zinc-blende AgI; r2SCAN+rVV10; calculated band gap 1.8 eV; vs experiment: band gap 2.8 eV (zincblende)
EuCl₃O₁₂ (P6₃/m, No. 176); r²SCAN; calculated band gap 0.2 eV
LiFeAsO₅H (P1̄, No. 2); r2SCAN+U; calculated band gap 3.0 eV
PtYSr₂O₆ (P2₁/c, No. 14); r²SCAN; calculated band gap 0.0 eV
SnMgAg₂Se₄ (I4̄2m, No. 121); r2SCAN+rVV10; calculated band gap 0.4 eV
ScNaP₂S₆ (Fdd2, No. 43); r²SCAN; calculated band gap 3.0 eV
V₃CP (Cmcm, No. 63); r²SCAN; calculated band gap 0.0 eV
LaSi₃N₅ (P2₁2₁2₁, No. 19); r²SCAN; calculated band gap 3.7 eV; vs experiment: optical gap 4.5 eV (as the onset of absorption, at an unstated temperature, by diffuse reflectance)
Sn₃ZrF₁₀ (Cmcm, No. 63); r2SCAN+rVV10; calculated band gap 4.1 eV
Cr₂BaRb₂O₈ (R3̄m, No. 166); r²SCAN; calculated band gap 3.3 eV
Cu₂Ba₂O₅ (Pna2₁, No. 33); r²SCAN; calculated band gap 1.3 eV
BaNbO2N (P4mm); r²SCAN; calculated band gap 1.8 eV; vs experiment: BaNbO2N (perovskite, Pm-3m): band gap 1.7 eV
Ca2BiVO6 (Cmc21); r²SCAN; calculated band gap 3.2 eV
ordered Hg₀.₅Cd₀.₅O (C2/m, No. 12); r²SCAN; calculated band gap 0.9 eV
Ag2HgGeTe2S2 (Fmm2); r2SCAN+rVV10; calculated band gap 0.0 eV
RhNiTeO₆ (P4₂nm, No. 102); r2SCAN+U; calculated band gap 0.2 eV
Bi2Sb2Te3 (R-3m); r2SCAN+rVV10; calculated band gap 0.0 eV
CaMg2WN4 (Pmn21); r²SCAN; calculated band gap 3.8 eV
InCu₂BSe₄ (I4̄, No. 82); r²SCAN; calculated band gap 1.0 eV
Ca₅Ge₃O₁₁ (P1̄, No. 2); r²SCAN; calculated band gap 4.1 eV
BaZnF5 (Immm); r²SCAN; calculated band gap 0.0 eV
In2CrF5 (P-1); r2SCAN+U+rVV10; calculated band gap 0.4 eV
MnCa₆N₅ (P6₃/mcm, No. 193); r²SCAN; calculated band gap 1.3 eV
ZnCaGeO₄ (Cmcm, No. 63); r²SCAN; calculated band gap 3.0 eV
CrGaCu₂O₄ (P3̄m1, No. 164); r2SCAN+U; calculated band gap 1.7 eV; vs experiment: CuGa0.5Cr0.5O2 (alloy, rhombohedral delafossite, R-3m): optical gap 3.2 eV (film, 10 K, UV-Vis transmittance)
Mg(ClO₃)₂·2H₂O (P2₁/c, No. 14); r2SCAN+rVV10; calculated band gap 5.9 eV
W₂InLiO₈ (C2/c, No. 15); r²SCAN; calculated band gap 3.6 eV
Ir₂P (Fm3̄m, No. 225); r²SCAN; calculated band gap 0.0 eV
Sr₃BO₃As (P6₃/mmc, No. 194); r²SCAN; calculated band gap 2.5 eV
AgInS₂O₈ (C2/m, No. 12); r²SCAN; calculated band gap 2.9 eV
beta-V₂O₅P (I4₁/amd, No. 141); r2SCAN+U; calculated band gap 0.0 eV; vs experiment: V2O5P (C2/c): band gap 0.48 eV (thermal activation of resistivity)
SrHfGeO5 (C2/c); r²SCAN; calculated band gap 4.3 eV